Compound & Symmetry & Case & Theory & Remark & Result & experiment \\
\hline
Ga$_{2}$Al$_{4}$O$_{9}$ & P$\bar{3}$c1 & - & HSE06 & - & ΔH$_{f}$ -2.74 eV/atom & - \\
RuSiTe & P21/c & (011) surface & RPBE & - & RPBE ΔE$_{ads}$(*H) -0.15 eV & - \\
LaAg$_{5}$ & P6/mmm & - & r2SCAN & - & ΔH$_{f}$ -0.16 eV/atom & - \\
Hg$_{2}$CdZnTe$_{4}$ & I$\bar{4}$2m & - & r²SCAN+rVV10 & - & magnetization M 0.00 μB per atom & - \\
GaAlSiS$_{4}$ & I$\bar{4}$ & - & r2SCAN & - & volume per atom 24.5 Å³ per atom & - \\
Ni$_{6}$WO$_{9}$ & R$\bar{3}$ & - & r²SCAN+U & - & volume per atom 10.1 Å³ per atom & - \\
Y2BeO4 & Pnma & - & r2SCAN & - & mass per unit volume 4.58 g/cm³; energy relative to competing phases 29 meV atom⁻¹; atomization energy per atom 6.93 eV/atom & - \\
Zn$_{4}$PS$_{2}$Br & I$\bar{4}$2m & - & HSE06 & - & calculated min. direct gap 2.80 eV; calculated E$_{g}$ (with SOC) 2.75 eV & - \\
CaCoSi & P4/nmm & - & r2SCAN & - & ΔH$_{f}$ -0.48 eV/atom & - \\
In2O3 & P-3 & - & r²SCAN+rVV10 & - & volume per atom 13.9 Å³ per atom & In2O3 (R-3c): volume 12.61 Å³/atom (diffraction) \\
CoOs3As8 & P2/m & - & r2SCAN & - & ΔH$_{f}$ -0.27 eV/atom & - \\
ZnSnSbP (11$\bar{1}$) & Cc & - & r²SCAN+rVV10 & may be polar & γ$_{surf}$ 0.80 J/m^2 & - \\
Ba$_{3}$Mg$_{2}$ & R$\bar{3}$ & - & r2SCAN & - & site magnetic moment (max.) 0.13 Bohr magnetons; magnetic polarization J 0.01 T; absolute spin polarisation at the Fermi level 17 % & - \\
CuNiO$_{2}$ (01$\bar{1}$2) & R$\bar{3}$m & - & r2SCAN & - & r2SCAN E$_{ads}$(H$_{2}$O, molecular) -0.59 eV & - \\
Ni$_{5}$Ir$_{2}$Zn & P4/mmm & - & r2SCAN & - & ΔH$_{f}$ -0.01 eV/atom & - \\
LaPt4B & P6/mmm & - & r2SCAN & - & rigidity modulus 70 GPa; E-modulus 188 GPa & - \\